DFT results

At the r²SCAN+rVV10 level, Ni3Fe (I4/mmm) (using the Ni3Al cell parameters) (remark: doubtful: the average over energy may be far from the value at the Fermi level itself, and can even change the other way) shows a density of states within about 0.2 eV of the Fermi level of 0.880 states/eV per atom. According to optB88-vdW, HfCrIr2 (P2/m) has a density of states within about 0.2 eV of the Fermi level of 0.794 states/eV per atom. At the optB88-vdW level, Cr3Si-type Ti3Pt (shear strain of +2.25% between the [110] and [001] directions) shows a density of states within about 0.2 eV of the Fermi level of 1.293 states/eV per atom. According to r²SCAN-L, PdPtNi6 (P-6m2) (non-spin-polarized) has a density of states within about 0.2 eV of the Fermi level of 3.067 states/eV per atom and an energy relative to the ferromagnetic start of 74.89 meV per Ni atom. According to r²SCAN, HgTe (P63/mmc) (at 0.5 GPa) (remark: doubtful: it relaxed to a cell whose proportions differ from the given one's by over 8%) has a density of states within about 0.2 eV of the Fermi level of 0.404 states/eV per atom and a mean Fermi velocity of 2.043 10⁵ m/s. According to BEEF-vdW, DyCu2Pb2 (I4/mmm) (remark: doubtful) has a density of states within about 0.2 eV of the Fermi level of 1.281 states/eV per atom. At the r²SCAN level, Cu4NiAl5 (P4/mmm) shows a density of states within about 0.2 eV of the Fermi level of 0.210 states/eV per atom. According to vdW-DF2, ZrIr2Si (Cmcm) (-1.5% biaxial strain parallel to (010)) has a density of states within about 0.2 eV of the Fermi level of 0.566 states/eV per atom. According to mBEEF, ZrRh6Al (P4/mmm) (+2% biaxial strain in the (001) plane, other dimensions held) has a density of states within about 0.2 eV of the Fermi level of 0.729 states/eV per atom. At the r²SCAN level, MgZr7 (Immm) shows a density of states within about 0.2 eV of the Fermi level of 0.785 states/eV per atom. At the GGA-PBEsol level, LaNiSi (I4_1md) shows a density of states within about 0.2 eV of the Fermi level of 0.765 states/eV per atom. According to optB86b-vdW, Cr3C2 (Cmcm) (-1.2% uniaxial strain along [010]) has a density of states within about 0.2 eV of the Fermi level of 0.761 states/eV per atom. At the DFT-LDA level, ZrNbSe4 (P2/m) (+3% uniaxial strain along [001], other dimensions held) shows a density of states within about 0.2 eV of the Fermi level of 0.498 states/eV per atom. According to r²SCAN, Hf4MnRh3 (P4/mmm) (uniaxial [110] strain of +1.6%) has a density of states within about 0.2 eV of the Fermi level of 0.550 states/eV per atom, an energy relative to the unstrained cell of 2.430 meV/atom and a uniaxial stress, positive in tension of 2.855 GPa. According to WC, Mn3Ge (Pm-3m) (-1.5% uniaxial strain along [001]) has a density of states within about 0.2 eV of the Fermi level of 1.123 states/eV per atom, a mean Fermi velocity of 1.870 10⁵ m/s, a spin polarisation near the Fermi level of 62.55 %, a largest spin moment on one atom of 1.647 μB, a magnetocrystalline anisotropy (positive for an easy axis) of 0.036 meV/atom and a magnetocrystalline anisotropy per volume (positive for an easy axis) of 0.496 MJ/m³. In the lab, Mn3Ge (P63/mmc) shows an ordered moment of 2.2 μB (for Mn, give or take 0.1, at 10 K, by polarised neutron diffraction, on a single crystal). In the lab, unstrained Mn3Ge (D0_22, I4/mmm) shows a magnetic anisotropy constant of 0.91 MJ/m³ (298 K). At the MS-PBEl level, VNi2Al (P4/mmm) (-1% biaxial strain parallel to (001)) shows a density of states within about 0.2 eV of the Fermi level of 0.899 states/eV per atom, a mean Fermi velocity of 3.182 10⁵ m/s, an energy relative to the unstrained cell of 0.894 meV/atom and a mean in-plane stress, positive in tension of -1.831 GPa. At the GGA-PBEsol level, Ba2Cu2BiSbF2 (P4mm) shows a density of states within about 0.2 eV of the Fermi level of 0.347 states/eV per atom. According to optB88-vdW, ReW2S2Se4 (P3m1) has a density of states within about 0.2 eV of the Fermi level of 0.251 states/eV per atom. At the WC level, Hf4GaGeC2 (P-6m2) shows a density of states within about 0.2 eV of the Fermi level of 0.333 states/eV per atom. At the GGA-PBEsol level, Rh6Pt (C2/m) (+0.8% uniaxial strain along [010]) shows a density of states within about 0.2 eV of the Fermi level of 1.380 states/eV per atom, an energy relative to the unstrained cell of 0.859 meV/atom and a uniaxial stress, positive in tension of 2.519 GPa. At the HSE level, AuPbBi (P3m1) shows a density of states within about 0.2 eV of the Fermi level of 0.357 states/eV per atom and a mean Fermi velocity of 10.10 10⁵ m/s. According to r²SCAN, BaSrNiSbO6 (F-43m) (-2% biaxial strain in the (001) plane) has a density of states within about 0.2 eV of the Fermi level of 0.174 states/eV per atom, an energy relative to the unstrained cell of 9.792 meV/atom and a mean in-plane stress, positive in tension of -6.357 GPa. At the optB88-vdW level, CrAl3 (I4/mmm) (remark: not the ground state) shows a density of states within about 0.2 eV of the Fermi level of 0.484 states/eV per atom, a spin polarisation near the Fermi level of 17.07 % and a largest spin moment on one atom of 2.116 μB. According to TASK, VPt8 (I4/mmm) has a density of states within about 0.2 eV of the Fermi level of 0.958 states/eV per atom.